Nb9O25P (space group C2, No. 5) | r2SCAN (remark: without LO-TO splitting) | highest phonon wavenumber at q = 0 (without LO–TO splitting) 1082 1/cm
HgNbO6V (space group Cm, No. 8) | r²SCAN+D4 (remark: without LO-TO splitting) | highest phonon wavenumber at q = 0 (without LO–TO splitting) 937 1/cm
Mo2Na2O9Ti (space group P3c1, No. 158) | r2SCAN (remark: without LO-TO splitting) | highest phonon wavenumber at q = 0 (without LO–TO splitting) 959 1/cm
Sc2O3 (scandium oxide) (space group R-3c, No. 167) | r²SCAN+D4 (remark: without LO-TO splitting) | highest phonon wavenumber at q = 0 (without LO–TO splitting) 656 1/cm [observed: Sc2O3 (Ia-3): highest zone-centre phonon = 669 cm⁻¹ (powder, Raman)]